First-principles data

r2SCAN+U run on La2Mo2O7 [No. 58] finished: largest spin magnetic moment in an atom-centered sphere = 0.85 Bohr magnetons, energy of the lowest competing magnetic order relative to the lowest altermagnetic order = -119 meV per magnetic atom
r2SCAN run on CoZn [No. 123] finished: largest spin magnetic moment in an atom-centered sphere = 1.82 Bohr magnetons
r2SCAN+U run on FeO5Se2 [No. 60] finished: largest spin magnetic moment in an atom-centered sphere = 3.50 Bohr magnetons, splitting between spin-up and spin-down bands averaged over the top 1 eV of filled states = 0.016 eV, mean spin-splitting energy over the first 1 eV of the unoccupied bands = 0.032 eV, energy of the lowest competing magnetic order relative to the lowest altermagnetic order = 0.7 meV per magnetic atom
r2SCAN run on silver chromium disulfide (AgCrS2) [No. 194] finished: largest spin magnetic moment in an atom-centered sphere = 2.75 Bohr magnetons, splitting between spin-up and spin-down bands averaged over the top 1 eV of filled states = 0.004 eV, mean spin-splitting energy over the first 1 eV of the unoccupied bands = 0.051 eV, energy of the lowest competing magnetic order relative to the lowest altermagnetic order = 2.2 meV per magnetic atom [experiment: AgCrS2 (R3m): ordered moment 2.66 μB (for Cr, at 1.5 K, by neutron diffraction, on a powder)]
r2SCAN+rVV10 run on Rb2Pt2RhS4 [Fmmm] finished: largest spin magnetic moment in an atom-centered sphere = 0.57 Bohr magnetons
r2SCAN run on Sc2FeSn2 [C2/m] finished: largest spin magnetic moment in an atom-centered sphere = 2.55 Bohr magnetons
r2SCAN+rVV10 run on F2NiO4 [No. 29] finished: largest spin magnetic moment in an atom-centered sphere = 1.39 Bohr magnetons, energy of the lowest competing magnetic order relative to the lowest altermagnetic order = -6.1 meV per magnetic atom
r2SCAN run on AlB2Fe5Mo2 [No. 127] finished: largest spin magnetic moment in an atom-centered sphere = 1.14 Bohr magnetons
r2SCAN+U run on O4PuRb2Sr [No. 10] finished: largest spin magnetic moment in an atom-centered sphere = 3.55 Bohr magnetons
r2SCAN run on Ga4Mn [No. 229] finished: largest spin magnetic moment in an atom-centered sphere = 1.90 Bohr magnetons [experiment: ordered moment 0.8 μB (for Mn, at 1.5 K, by neutron powder diffraction, on a polycrystal)]
r2SCAN+U+rVV10 run on CrF6Ge2 [No. 15] finished: largest spin magnetic moment in an atom-centered sphere = 3.09 Bohr magnetons
r2SCAN run on Cu3FeZn4 [No. 123] finished: largest spin magnetic moment in an atom-centered sphere = 2.82 Bohr magnetons